antifluorite Li₂S(110) slab (space group Fm3̄m), 4.0 Å thick layer | r²SCAN | electron affinity (EA) 1.47 eV
BaZnOS(100) slab (space group Cmcm), 9.8 Å thick layer | revTPSS | electron affinity (EA) 2.28 eV
3R-MoTe₂ (space group R3m), free-standing 2D crystal, 2 ML | r²SCAN (remark: doubtful) | electron affinity (EA) 3.83 eV [measured: MoTe2 (P63/mmc): electron affinity 4.14 eV (film, 5.6 nm, UPS valence edge combined with the Tauc gap)]
PbSnSTe(112̄0) slab (space group R3m), 4.4 Å thick layer | GGA-PBE | electron affinity (EA) 3.45 eV
BaAgBi(112̄0) slab (space group P6₃/mmc), 9.8 Å thick layer | GGA-PBE | electron affinity (EA) 3.08 eV
VO₂(R), (001) surface plane, 4.2 Å thick layer | HSE06 (remark: doubtful: this k-mesh is coarse for a metal) | electron affinity (EA) 4.62 eV
alpha-NaS(101̄0) slab, 11.1 Å thick layer | GGA-PBE | electron affinity (EA) 3.51 eV
CuGaS₂(100) slab (space group Pmn2₁), 5.7 Å thick layer | PW91 | electron affinity (EA) 4.36 eV
α-CsCl(110) slab (space group Pm3̄m), 11.5 Å thick layer | GGA-PBEsol | electron affinity (EA) 0.97 eV
cubic InN(110) slab, 7.1 Å thick layer | revPBE+D3(BJ) | electron affinity (EA) 4.45 eV [measured: InN (P63mc): electron affinity 5.7 eV]
GeAsSe (space group Pnna), free-standing 2D crystal, 2 ML | PBE+D3(BJ) | electron affinity (EA) 3.93 eV
Ta₂O₅(010) slab (space group Pmmn), 13.0 Å thick layer | GGA-PBE (remark: doubtful: the cell's symmetry or starting geometry may have kept it from a lower structure) | electron affinity (EA) 4.60 eV [measured: Ta2O5 (phase not stated): electron affinity 3.3 eV]
MgZnO₂(010) slab (space group C2/m), 7.6 Å thick layer | LDA | electron affinity (EA) 4.50 eV
WS2 (space group P63/mmc), sheet, 3 layers | PBE+D3(BJ) | electron affinity (EA) 4.01 eV [measured: WS2 (R3m): electron affinity 3.62 eV (film, 1 layer, inverse photoemission with UPS)]
wurtzite MgO(101̄0) slab (space group P6₃mc), 8.6 Å thick layer | HSE06@PBE | electron affinity (EA) 2.28 eV [measured: MgO (Fm-3m): electron affinity 1 eV]
2H-ZnSe(112̄0) slab, 10.1 Å thick layer | revPBE+D3(BJ) | electron affinity (EA) 3.70 eV [measured: ZnSe (cubic, F-43m): electron affinity 4.09 eV]
brookite (TiO₂), (010) surface plane, 9.3 Å thick layer | GGA-PBE | electron affinity (EA) 5.28 eV [measured: TiO2 (phase not stated): electron affinity 4.1 eV (from conduction band minimum versus vacuum)]
As2Se3, sheet | PBE+D3(BJ) | electron affinity (EA) 3.75 eV
B₂O₃ (space group R3̄c), free-standing 2D crystal, 2 ML | LDA | electron affinity (EA) 2.70 eV
alpha-Ga₂O₃(0001) slab, 6.8 Å thick layer | PBE0@PBE | electron affinity (EA) 3.54 eV [measured: Ga2O3 (β): electron affinity 4 eV (bulk)]
Cd₂AsCl(112̄0) slab (space group P3m1), 6.7 Å thick layer | GGA-PBE | electron affinity (EA) 4.24 eV
NaC (space group I41/acd), (110) surface, 7.2 Å film | HSE06@PBE | electron affinity (EA) 1.30 eV
GeSb2Te4 (space group R3m), sheet, 1 layer | HSE03 (remark: doubtful) | electron affinity (EA) 4.17 eV
HfZrS₄ (space group C2/m), free-standing 2D crystal, 2 ML | vdW-DF2 | electron affinity (EA) 5.52 eV